Simulation summary

When monoclinic ZrO2 (P21/c) is calculated with PW91 (remark: doubtful: it includes the strain energy of another functional's geometry), the formation energy is -3.55 eV per atom. Experimentally, it has a formation enthalpy of -1101 kJ/mol, or -3.804 eV/atom (monoclinic). We ran DFT (LDA) on MnSn (P213) (remark: doubtful: it includes the strain energy of another functional's geometry) and found that its formation energy is 0.26 eV per atom. We ran DFT-PBEsol on MgInCH (P4/mmm) and found that its formation energy is 0.52 eV per atom. When MoAg (Pmma) is calculated with DFT-PBE (remark: doubtful: it includes the strain energy of another functional's geometry), the formation energy is 0.53 eV per atom. We ran DFT-PBE on ZrTi3Se8 (Cmmm) and found that its formation energy is -1.03 eV per atom. We ran DFT-PBEsol on TiNb2CN2 (P3m1) and found that its formation energy is -1.19 eV per atom. When W2MoSi6 (C222) is calculated with MACE-MPA-0 (machine-learned potential), the formation energy is -0.35 eV per atom. When Nb3V2N5 (I4/mmm) is calculated with DFT-PBEsol, the formation energy is -1.17 eV per atom. When K2LaNdO4 (I-4m2) is calculated with MACE-MPA-0 (machine-learned potential), the formation energy is -2.67 eV per atom. When VMo3S6Se2 (Pm) is calculated with r2SCAN+D3(BJ), the formation energy is -0.97 eV per atom. We ran PET-OMAD-S (machine-learned potential) on Hg8S7Se (P3m1) and found that its formation energy is -0.19 eV per atom. When HfTi2TaSi4 (Pmmm) is calculated with DFT-PBEsol, the formation energy is -0.50 eV per atom. We ran SCAN on RuPtNiAl3 (P4mm) (remark: doubtful: it includes the strain energy of another functional's geometry) and found that its formation energy is -0.98 eV per atom. When TiSi2O6 (C222) is calculated with DFT (LDA) (remark: doubtful: it includes the strain energy of another functional's geometry), the formation energy is -3.07 eV per atom. We ran r2SCAN+D3(BJ)-ATM on Ba2AlSbO6 (P4/mmm) and found that its formation energy is -2.70 eV per atom. We ran DFT (r2SCAN) on Cd2STe (P3m1) (P3m1 configuration, 12% heteroatomic pairs) and found that its formation energy is -0.63 eV per atom. We ran DFT-PBE on CdHg3S2Se2 (P3m1) (remark: doubtful) and found that its formation energy is -0.32 eV per atom. When NaPdGa6 (P4/mmm) is calculated with DFT-PBE, the formation energy is -0.25 eV per atom. When ZrTiSe4 (P-3m1) is calculated with r2SCAN+rVV10 (remark: doubtful: it includes the strain energy of another functional's geometry), the formation energy is -1.41 eV per atom. When HfMoCN (R3m) is calculated with PET-OMat-S (machine-learned potential), the formation energy is -0.82 eV per atom. When tetragonal K2SnCl6 (P4/mnc) is calculated with DFT-PBE, the formation energy is -1.49 eV per atom. In the lab, K2SnCl6 (Fm-3m) shows a formation enthalpy of -1477 kJ/mol (298 K). We ran DFT (r2SCAN) on HfRuSi (P-62m) and found that its formation energy is -0.99 eV per atom. We ran DFT-PBE on L12 AuCu3 (Pm-3m) and found that its formation energy is -0.05 eV per atom. Experimentally, it has a formation enthalpy of -29 kJ/mol (320 K). We ran BLYP on Ge5C3 (P-43m) and found that its formation energy is 0.64 eV per atom.